rubidium niobate (R3m); r2SCAN+rVV10; net magnetic moment: 0.00 μB/atom
Cu₂PtBr₆ (P-31m); r2SCAN+rVV10; formation energy: -0.32 eV/atom
BaMn₂O₃ (Immm); DFT-r2SCAN; net magnetic moment: 0.00 μB/atom
Li₄(PO₄)F (P2₁); DD-r2SCANH; excess of the least direct gap over the band gap by DD-r2SCANH: 0.09 eV
2H-CuFeO2 (P63/mmc); DFT-r2SCAN; density: 5.55 g/cm³; energy above competing phases: 29 meV/atom; cohesive energy: 4.78 eV/atom; vs measured: CuFeO2 (delafossite, R-3m): density 5.41 g/cm³
NaCuPd2O4 (P42/mmc); DFT-r2SCAN; calculated band gap: 0.00 eV
Li₆Cd₅Se₆S₂ (P-4m2); DFT-r2SCAN; formation energy: -1.08 eV/atom
FeTiF₈ (Cmmm); r2SCAN+U+rVV10; calculated least direct gap: 1.32 eV
Gd₂AlGe₆ (C2/m); DFT-r2SCAN; formation energy: -0.43 eV/atom
magnesium silicofluoride (R-3); r2SCAN0; calculated band gap: 11.91 eV
scheelite-type potassium tetraoxotechnetate(VII); DFT-PBE; net magnetic moment: 0.00 μB/atom
HfTeSe (P3m1); DFT-r2SCAN; density: 7.23 g/cm³; energy above competing phases: 8 meV/atom
BeInAlTe₄ (I-4); r2SCAN+rVV10; density: 5.19 g/cm³; energy above competing phases: -3 meV/atom; cohesive energy: 3.38 eV/atom
magnesium thioaluminate (R-3m); DFT-HSE06; calculated least direct gap: 3.17 eV; vs measured: MgAl2S4 (Pnma): optical gap 4.33 eV (at 13 K, by optical absorption, on a single crystal)
GaMoO3 (R-3); r2SCAN+U+rVV10; net magnetic moment: 0.00 μB/atom
CsRb₂LuTa₂O₈ (P-3m1); DFT-r2SCAN; volume: 19.1 Å³/atom
DyBi₂O₄Cl (P4/mmm); r2SCAN+rVV10; formation energy: -2.31 eV/atom
Gd4Zr3O12 (P-1); DFT-r2SCAN; formation energy: -3.77 eV/atom
K₂Ti₆O₁₂S (C2/m); r2SCAN+rVV10; formation energy: -3.07 eV/atom
chromium oxide bromide (Pmmn); DFT-r2SCAN (remark: the magnetic order is undecided); net magnetic moment: 1.00 μB/atom
K₄CuO₂I₂ (Ibam); r2SCAN+rVV10; largest atomic moment: 0.59 μB; magnetisation: 0.00 T; lead of parallel spins over the best other order: -8 meV per magnetic atom
CsBa3PbBi (Pmc21); r2SCAN+rVV10; bulk modulus: 17 GPa
CsSn (C2/c); DFT-r2SCAN; volume: 49.4 Å³/atom; vs measured: CsSn (I41/acd): volume 45.51 Å³/atom (295 K, diffraction)
BiRhTe₂ (P2₁/m); r2SCAN+rVV10; net magnetic moment: 0.00 μB/atom